DFT results

MgSn5O6 (#8) by GGA-PBE → hole mass (harmonic mean over directions) 1.060 m_e
PbGeO2 (#99) by LAK → mean electron mass 0.31 electron masses
Ni2AuSn (Fm-3m) by r²SCAN → volume 14.4 Å³ per atom
RuCuAl2 (#99) by revTPSS → density of states within about 0.4 eV of the Fermi level 0.320 states/eV per atom
NaCl-type lanthanum phosphide by r²SCAN → bulk modulus 76 GPa [lab value: bulk modulus 67 GPa]
LiBiCl4 (#12) by optB88-vdW → shear modulus (Hill average) 11.38 GPa, Young's modulus (Hill average) 29.41 GPa, Poisson's ratio (Hill average) 0.292
TaMoN2 (#156), +0.5% [0001] uniaxial strain by r²SCAN → volume 10.4 Å³ per atom
BeO (beryllium oxide) (#216) by r²SCAN → volume 6.9 Å³ per atom [lab value: BeO (P63mc): volume 6.90 Å³/atom (diffraction)]
Bi2RuFeO6 (R3) by LDA (VWN) → net moment 0.39 μB per atom
TiVO4 (Pc), -1.5% biaxial strain in the (010) plane by GGA-PBEsol → volume 9.9 Å³ per atom
Al2CS (#156) by PET-OMat-S (machine-learned potential) → shear modulus (Hill average) 58.38 GPa, Young's modulus (Hill average) 143.9 GPa, elastic constant C11 218.7 GPa, elastic constant C12 65.21 GPa, elastic constant C13 27.53 GPa, elastic constant C33 152.0 GPa
AgCuSn2 (#25), at the lattice parameters of AgCuAl2 by GGA-PBEsol → density of states within about 0.2 eV of the Fermi level 0.329 states/eV per atom, mean Fermi velocity 10.53 10⁵ m/s, resistivity times mean free path, ρλ (mean over directions) 6.750 10⁻¹⁶ Ω m²
tetragonal potassium hexafluoroantimonate (#132), at p = 5 GPa by revTPSS → hole mass (harmonic mean over directions) 4.828 m_e
In3PAsSb (#156) by GGA-PBE → lowest optical phonon at the zone centre (negative if imaginary) 32.37 cm⁻¹
Rb2VFeF8 (#13) by PBE+U → volume 16.2 Å³ per atom
HfTaNbN3 (#11), -0.8% [100] uniaxial strain by GGA-PBEsol → density of states within about 0.4 eV of the Fermi level 0.301 states/eV per atom, energy relative to the unstrained cell 0.701 meV/atom, uniaxial stress, positive in tension -2.553 GPa
monoclinic RhBi2 by r²SCAN → shortest distance from Rh to its first shell of neighbours 2.694 Å, longest distance from Rh to its first shell of neighbours 2.792 Å
ScAlN2 (R-3m) by GW (G0W0 from PBEsol) → calculated band gap 1.97 eV
SrLaScO4 (I4mm) by LDA → calculated band gap 3.26 eV
NbTi3O8 (C2/m) by GGA-PBEsol (remark: doubtful) → density of states within about 0.4 eV of the Fermi level 0.352 states/eV per atom
Cd3Ta (#139), at p = 8 GPa by PET-OMat-S (machine-learned potential) → volume 18.9 Å³ per atom
Cs2RbI3 (#139), +3% [001] uniaxial strain by GGA-PBEsol → lattice constant a 5.324 Å, lattice constant c 23.26 Å, density 3.687 g/cm³, mean distance to the nearest neighbour 3.765 Å, shortest distance from Rb to its first shell of neighbours 3.764 Å, longest distance from Rb to its first shell of neighbours 3.792 Å
TaNbO5 (#6), biaxially strained by +2.4% in the (001) plane, cell otherwise fixed by GGA-PBEsol (remark: without LO-TO splitting) → top optical phonon 782 cm⁻¹
AlN (F-43m) by GGA-PBEsol → lattice constant a 4.378 Å, density 3.245 g/cm³, mean distance to the nearest neighbour 1.896 Å, shortest distance from Al to another atom 1.896 Å [lab value: a = 4.38 Å (zincblende); AlN (2H, P63mc): density 3.26 g/cm³]
MgCdSe2 (R3m), -0.5% biaxial strain in the (10-10) plane by GGA-PBEsol → energy relative to the unstrained cell 0.284 meV/atom, mean in-plane stress, positive in tension -0.335 GPa
Ti2CS2 (#139), at the lattice parameters of Hf2CS2 by GGA-PBEsol (remark: doubtful) → density of states within about 0.2 eV of the Fermi level 0.360 states/eV per atom
K2As4S7 (#15) by r²SCAN → energy of formation -0.54 eV per atom
CoSBr, two-dimensional structure by LDA → density of states within about 0.2 eV of the Fermi level 0.317 states/eV per atom
Pd2Te2SeS (#156), P3m1 ordering, 25% unlike pairs by PET-OMat-S (machine-learned potential) (remark: doubtful: it includes the strain energy of another functional's geometry) → energy of formation -0.24 eV per atom
TlGaSeTe (#160) by LDA → density of states within about 0.2 eV of the Fermi level 0.130 states/eV per atom
In2Al3P2As3 (#160), at p = 4 GPa by r²SCAN → lowest optical phonon at the zone centre (negative if imaginary) 39.08 cm⁻¹
ordered Hg0.25Zn0.75S (#156), (0001) plane strained biaxially by -0.75% by r²SCAN → hole mass (harmonic mean over directions) 0.483 m_e